## trigonal ordered Cd0.75Mg0.25S0.75Se0.25 [P3m1]
PET-OMAD-S+D3(BJ) (machine-learned potential) results
ΔH_f: -0.82 eV/atom

## CaLa2AlO [P4/mmm]
AM05 results
ΔH_f: -1.32 eV/atom

## tetragonal lanthanum tantalum germanide LaTaGe [P4/nmm]
optB86b-vdW results
ΔH_f: -0.53 eV/atom

## tetragonal intermetallic Hf2PdPt5 [I4/mmm]
PBEsol results
ΔH_f: -1.07 eV/atom

## CaHfIr2Al [I-4m2]
PET-OMat-S (machine-learned potential) results
ΔH_f: -0.78 eV/atom

## tetragonal intermetallic TiCu4 [I4/m]
PBEsol results
ΔH_f: -0.10 eV/atom
expt.: TiCu4 (Pnma): formation enthalpy -27.65 kJ/mol (calorimetry)

## trigonal strontium magnesium zinc germanide SrMgZn2Ge2 [P-3m1]
LDA results
remark: doubtful: it includes the strain energy of another functional's geometry
ΔH_f: -0.35 eV/atom

## cubic intermetallic ScZn5 [F-43m]
PBEsol results
ΔH_f: -0.12 eV/atom